Calculated properties

Compound	Space group	Case	Theory	Remark	Result	lab value
Ba2SbTaO6	No. 225	-	LDA	-	lattice constant a 8.416 Å; density 7.503 g/cm³; mean distance to the nearest neighbour 2.201 Å	-
ScSi2TaO8	No. 119	+2% uniaxial strain along [001]	PBE	-	lattice constant a 6.515 Å; lattice constant c 6.091 Å; density 5.268 g/cm³; mean distance to the nearest neighbour 1.724 Å; shortest distance from Si to its first shell of neighbours 1.653 Å; longest distance from Si to its first shell of neighbours 1.654 Å	-
Ir3VB4	No. 176	-	PBE	-	lattice constant a 7.455 Å; lattice constant c 3.490 Å	-
Pt6SbAs	I4mm	-	PBE	-	lattice constant a 3.967 Å; lattice constant c 17.07 Å; density 16.91 g/cm³; mean distance to the nearest neighbour 2.716 Å	-
Mo2W2Se7Te	No. 6	+2% biaxial strain in the (001) plane	PBE+D3(BJ)	-	lattice constant a 5.836 Å; lattice constant b 3.373 Å; lattice constant c 12.81 Å; density 8.162 g/cm³; mean distance to the nearest neighbour 2.560 Å; shortest distance from Mo to its first shell of neighbours 2.543 Å	-
ordered Ta0.5Nb0.5Co2	No. 166	spins ferromagnetic	PBEsol	-	lattice constant a 4.704 Å; lattice constant c 23.05 Å; density 11.49 g/cm³; mean distance to the nearest neighbour 2.485 Å	-
Al4Co15	No. 123	-	PBEsol	-	lattice constant a 3.546 Å; lattice constant c 16.95 Å; density 7.731 g/cm³; mean distance to the nearest neighbour 2.434 Å; shortest distance from Al to its first shell of neighbours 2.485 Å; longest distance from Al to its first shell of neighbours 2.508 Å	-
Na2PO8Cl	P3	-	PBEsol	doubtful	lattice constant a 5.895 Å	-
ThCr2Si2-type BaRu2As2	I4/mmm	-	PBEsol	-	lattice constant a 4.146 Å; lattice constant c 12.05 Å; density 7.845 g/cm³; mean distance to the nearest neighbour 2.615 Å	a = 4.152, c = 12.25 Å (ThCr2Si2-type tetragonal, 300 K, powder XRD)
WNbO4	No. 65	-0.8% uniaxial strain along [010]	PBEsol	-	lattice constant a 6.979 Å; lattice constant b 6.987 Å; lattice constant c 2.776 Å; density 8.362 g/cm³; mean distance to the nearest neighbour 1.985 Å; shortest distance from Nb to its first shell of neighbours 2.012 Å	-
RuCo7	Amm2	+2% uniaxial strain along [010]	PBE	-	lattice constant a 2.520 Å; lattice constant b 8.300 Å; lattice constant c 8.703 Å; density 9.371 g/cm³; mean distance to the nearest neighbour 2.478 Å; shortest distance from Ru to its first shell of neighbours 2.520 Å	-
WNi2Sr3O9	No. 164	-	PBE+U	-	lattice constant a 5.575 Å; lattice constant c 6.926 Å	-
GaMg6LiO8	No. 123	-1% uniaxial strain along [110]	PBE	-	lattice constant a 4.212 Å; lattice constant c 8.519 Å; density 3.851 g/cm³; mean distance to the nearest neighbour 2.043 Å; shortest distance from O to its first shell of neighbours 1.931 Å; longest distance from O to its first shell of neighbours 2.328 Å	-
Al5Ni2	No. 194	-	PBE	-	lattice constant a 7.850 Å; lattice constant c 7.478 Å; density 4.199 g/cm³; mean distance to the nearest neighbour 2.417 Å	-
ZrMn6Al3As3	P-6m2	+3% biaxial strain in the (0001) plane	PBEsol	-	lattice constant a 5.148 Å; lattice constant c 8.180 Å; density 6.426 g/cm³; mean distance to the nearest neighbour 2.548 Å; shortest distance from As to its first shell of neighbours 2.502 Å; longest distance from As to its first shell of neighbours 2.814 Å	-
Bi2Sb2P3I3	Cm	-1% biaxial strain in the (001) plane	PBE+D3(BJ)	-	lattice constant a 21.57 Å; lattice constant b 3.850 Å; lattice constant c 7.294 Å; density 6.256 g/cm³; mean distance to the nearest neighbour 2.716 Å; shortest distance from Bi to its first shell of neighbours 2.643 Å	-
demicheleite-(I) (BiSI)	-	-	r2SCAN+D3(BJ)	-	lattice constant a 8.595 Å; lattice constant b 4.172 Å; lattice constant c 10.39 Å; density 6.556 g/cm³; mean distance to the nearest neighbour 2.799 Å	a = 8.513, b = 4.176, c = 10.262 Å (powder X-ray diffraction, on the paper's own axes), density = 6.87 g/cm³ (298 K, X-ray)
Ba3SrNb2O9	P63/mmc	at 6 GPa	PBE	-	lattice constant a 5.959 Å; lattice constant c 15.58 Å; density 5.750 g/cm³; mean distance to the nearest neighbour 2.148 Å; shortest distance from Ba to its first shell of neighbours 2.742 Å; longest distance from Ba to its first shell of neighbours 2.997 Å	Ba3SrNb2O9 (P63/mmc) at ambient pressure: a = 6.064, c = 15.38 Å (diffraction)
Cs2SnGeBr3Cl3	Pmmm	+3% biaxial strain in the (001) plane	PBEsol	-	lattice constant a 5.642 Å; lattice constant b 5.803 Å; lattice constant c 10.59 Å; density 3.849 g/cm³; mean distance to the nearest neighbour 2.953 Å; shortest distance from Cl to its first shell of neighbours 2.558 Å	-
ordered W0.75Mo0.25O3	No. 123	-	PBEsol	-	lattice constant a 7.606 Å; lattice constant c 3.803 Å; density 6.337 g/cm³; mean distance to the nearest neighbour 1.900 Å; shortest distance from W to its first shell of neighbours 1.901 Å; longest distance from W to its first shell of neighbours 1.907 Å	-
Si7C6Ge	R3m	-	rev-vdW-DF2	-	lattice constant a 3.071 Å; lattice constant c 61.86 Å; density 3.366 g/cm³; mean distance to the nearest neighbour 1.930 Å; shortest distance from Ge to its first shell of neighbours 2.508 Å; longest distance from Ge to its first shell of neighbours 2.508 Å	-
GaInO3	C2/m	at 2 GPa	PBEsol	-	lattice constant a 11.18 Å; lattice constant b 3.136 Å; lattice constant c 6.718 Å; density 6.756 g/cm³; mean distance to the nearest neighbour 1.966 Å; shortest distance from In to its first shell of neighbours 2.059 Å	-
Ga2Al2Cu7	No. 187	+3% uniaxial strain along [1-100]	PBE	-	lattice constant a 4.235 Å; lattice constant c 10.07 Å; density 6.936 g/cm³; mean distance to the nearest neighbour 2.448 Å; shortest distance from Ga to its first shell of neighbours 2.421 Å; longest distance from Ga to its first shell of neighbours 2.945 Å	-
MoWSSe3	No. 156	-2.25% biaxial strain in the (0001) plane	PBE+D3(BJ)	-	lattice constant a 3.172 Å; lattice constant c 12.71 Å; density 8.225 g/cm³; mean distance to the nearest neighbour 2.477 Å; shortest distance from W to its first shell of neighbours 2.404 Å; longest distance from W to its first shell of neighbours 2.526 Å	-